Simulation summary

Formula & Symmetry & Case & Functional & Remark & Energy of formation [eV/atom] & experiment \\
\hline
PtAl$_{3}$ & C2/m & - & GGA-PBEsol & - & -0.5 & - \\
TaW$_{3}$CN$_{3}$ & Cm & - & MS2 & doubtful: it includes the strain energy of another functional's geometry & 0.0 & - \\
ordered HfS$_{0.5}$SeTe$_{0.5}$ & P3m1 & - & optB86b-vdW & doubtful: it includes the strain energy of another functional's geometry & -1.3 & - \\
V2C & Fd-3m & - & r²SCAN & doubtful: it includes the strain energy of another functional's geometry & -0.5 & V2C (phase not stated): formation enthalpy = -35.4 kcal/mol (298 K) \\
Sr$_{2}$NiTeO$_{6}$ & I4/m & - & PBE+U & - & -2.3 & - \\
ordered CdS$_{0.5}$Se$_{0.5}$ & Cm & Cm ordering, 44% unlike pairs & PET-OMAD-S (machine-learned potential) & - & -0.6 & - \\
ZrZn2Ga & P4/mmm & - & rSCAN & doubtful: it includes the strain energy of another functional's geometry & -0.5 & - \\
PtSi & P6$_{3}$mc & - & GGA-PBE & - & -0.4 & PtSi (Pnma): formation enthalpy = -120 kJ/mol, or -0.62 eV/atom (298.15 K) \\
TiVWN3 & P3m1 & - & GGA-PBE & - & -0.9 & - \\
LaRu$_{3}$Si$_{2}$ & P6/mmm & - & GGA-PBEsol & - & -0.6 & - \\
ordered WSe$_{0.25}$Te$_{1.75}$ & P3m1 & - & r²SCAN & doubtful: it includes the strain energy of another functional's geometry & -0.1 & - \\
ordered W$_{0.5}$Mo$_{0.5}$SeTe & P3m1 & - & GGA-PBE & doubtful: it includes the strain energy of another functional's geometry & -0.3 & - \\
YAlN$_{2}$ & P4/mmm & - & GGA-PBE & - & -1.3 & - \\
Ni$_{3}$Au$_{3}$Sn$_{2}$ & Pmm2 & - & LDA & doubtful: it includes the strain energy of another functional's geometry & 0.0 & - \\
Ge$_{3}$C & P3m1 & - & PET-OMAD-S (machine-learned potential) & - & 0.5 & - \\
Pb$_{2}$BiNbO$_{6}$ & Pmm2 & - & GGA-PBE & doubtful: it includes the strain energy of another functional's geometry & -1.6 & - \\
Na$_{3}$VAs$_{2}$ & Ibam & - & GGA-PBE & - & -0.4 & - \\
ordered TlGaS$_{0.5}$Se$_{1.5}$ & - & freestanding sheet & GGA-PBEsol & - & -0.3 & - \\
Sr2SnTiO6 & P4/mmm & - & r²SCAN & doubtful: it includes the strain energy of another functional's geometry & -3.0 & - \\
cubic ZrO$_{2}$ & Fm-3m & - & LDA & doubtful: it includes the strain energy of another functional's geometry & -3.8 & ZrO2 (monoclinic, P21/c): formation enthalpy = -261.5 kcal/mol (298 K) \\
AgAlTe$_{2}$ & Pm & - & GGA-PBE & doubtful: it includes the strain energy of another functional's geometry & 0.0 & - \\
CsSn$_{4}$As$_{3}$ & P4/mmm & - & GGA-PBE & - & -0.1 & - \\
α-FePO$_{4}$ & - & - & GGA-PBE & not the ground state & -1.8 & formation enthalpy = -1267 kJ/mol (α, 298 K) \\
W3NbS5Se3 & P3m1 & - & r2SCAN+D3(BJ) & - & -0.9 & - \\
Eu$_{2}$CoSn$_{2}$O$_{7}$ & P-42$_{1}$m & - & PBE+U & - & -2.2 & - \\
Be2Zn2S3Se & P3m1 & - & SevenNet-0 (machine-learned potential) & - & -0.8 & - \\
HfTaSiO$_{6}$ & Imm2 & - & GGA-PBEsol & - & -2.6 & - \\
BaNbAg$_{2}$Sb$_{4}$ & P4mm & - & PET-OMAD-S (machine-learned potential) & - & -0.2 & - \\
PdNiSn8 & C222 & - & GGA-PBE & - & -0.1 & - \\
Sb$_{2}$OSe$_{2}$ & P4/nmm & - & MACE-MPA-0+D3(BJ) (machine-learned potential) & - & -0.7 & - \\
ZrRuPdSi2 & I-4m2 & - & GGA-PBE & - & -0.8 & - \\
ordered Ca$_{0.5}$Sr$_{0.5}$SnO$_{3}$ & Amm2 & - & GGA-PBEsol & - & -2.2 & - \\